First-principles data

At the PET-MAD-S 1.6 (machine-learned potential) level, a neutral Pd vacancy (12-fold site) in Pd5ScSb (#123) (28-atom supercell, referenced to the pure elements) shows a ΔEf of 1.91 eV. According to HISS, a (001)-cut slab of Al3Ga2Zr (about 12 Å thick, orientation given in the ordered crystal's axes, with germanium in place of the outermost aluminum) has a calculated energy band gap of 0.00 eV. According to HSE06, Ga2CoFe4 (0001) (#166) (film thickness 17.4 Å) (remark: doubtful: it includes the strain energy of another functional's geometry) has a surface energy per unit area of 2.36 J/m^2. At the HSEsol level, FeMnLaSi2 (100) (#119) (film thickness 7.9 Å) shows a magnetization M of 1.27 μB per atom. According to HSE06, vanadium replacing Mo in a sheet of ordered W0.5Mo0.5S2 (sublattice concentration 1/6) has a work function φ of 6.05 eV. According to HSEsol, Y2RuNi (Fm-3m) has a near-Fermi-level density of states (DOS, window half-width ≈ 0.2 eV) of 0.442 states/eV per atom and a mean Fermi velocity ⟨vF⟩ of 5.109 10⁵ m/s. At the r2SCAN-L level, Sr5BaO6 (#12) (remark: doubtful) shows a directional harmonic mean hole mass ⟨1/mh*⟩⁻¹ of 1.231 m_e. At the r²SCAN level, a (110)-cut slab of AuPt2Hf (with a thickness of about 12 Å) shows a work function φ of 4.81 eV. At the r²SCAN level, Y substituting for Sc in CaScCuS3 (Cmcm) (1 in 6) shows a cell parameter a of 3.758 Å, a length of lattice vector b of 12.52 Å, a lattice constant c of 9.866 Å, a mean dopant–neighbour distance over the 6 closest atoms of 2.726 Å and a lattice volume change on a per-atom basis of 1.912 %. At the SCAN+rVV10 level, a neutral N vacancy (next to 2 Ti and 4 W) in Ti2TaW3N6 (Pmm2) (24-atom cell) shows a near-Fermi-level density of states (DOS, window half-width ≈ 0.4 eV) of 0.241 states/eV per atom. According to PBEsol, a (001)-cut slab of InPtSr (about 14 Å thick, orientation given in the ordered crystal's axes, with copper in place of the outermost platinum) has an average nearest-neighbor distance ⟨dNN⟩ of 2.764 Å, a vertical height h between the lowest and highest atoms of 12.66 Å and a dNN between a substituted site and the rest of the film of 2.517 Å. According to HSE06, NiMoTi4 (#123) has a near-Fermi-level density of states (DOS, window half-width ≈ 0.4 eV) of 1.017 states/eV per atom. According to r²SCAN, Mn4CaGe6 (001) (#121) (film thickness 8.7 Å) (remark: doubtful) has a surface energy per unit area of 0.84 J/m^2. According to PBEsol, Al4RhRu3 (100) (#139) (film thickness 4.2 Å) has a near-Fermi-level density of states (DOS, window half-width ≈ 0.2 eV) of 1.321 states/eV per atom. According to LDA+U, a neutral Tl vacancy (site 1 of 2) in Tl2O (#166) (24-atom supercell) (remark: doubtful: the moment doesn't fit the electron count, so bands are partly filled on this k-mesh) has a net spin magnetic moment per cell of 0.857 μB and a largest on-site spin moment of 0.211 μB. At the PET-OMat-S (machine-learned potential) level, ordered In0.75Ga0.25P (100) (#121) (film thickness 11.5 Å) shows a surface energy per unit area of 0.85 J/m^2. According to r2SCAN0+SOC, Sc replacing Lu in Lu2Si2O7 (#12) (with 25% scandium) has a calculated maximum bandgap in the neighbourhood of the Fermi energy of 7.670 eV and a calculated highest occupied to lowest unoccupied eigenvalue gap of 7.670 eV. In the lab, undoped Lu2Si2O7 (C2/m) shows an optical gap of 7.15 eV (10 K, exciton peak in synchrotron VUV luminescence excitation). At the r²SCAN level, a neutral Rh vacancy (next to 1 Al and 11 Rh) in Rh8Al (I4/mmm) (27-atom cell, Rh-rich) shows a ΔEf of 1.91 eV. At the r²SCAN level, Fe replacing Co in PdCo4Se8 (#119) (sublattice concentration 1/8) shows a substitution energy E_sub of 0.20 eV. At the LDA level, VTiO4 (#26) shows a near-Fermi-level density of states (DOS, window half-width ≈ 0.4 eV) of 0.268 states/eV per atom, a spin polarization P close to the Fermi level of 70.17 % and a largest on-site spin moment of 0.956 μB. According to r²SCAN, VMoW2O8 (010) (#35) (film thickness 6.8 Å) has an E_vac − E_VBM of 5.73 eV. At the HSE06 level, B replacing Zn in ZnBeTe2 (#122) (sublattice concentration 1/8) (remark: doubtful) shows a net spin magnetic moment per cell of 0.500 μB and a largest on-site spin moment of 0.157 μB. According to r²SCAN, Zr2BN (Cmcm) has a volume per atom of 12.9 Å3/atom. According to HSE06, Ag replacing Cu in Al4Cu2Co (#12) (sublattice concentration 1/10) has a substitution energy E_sub of 0.42 eV.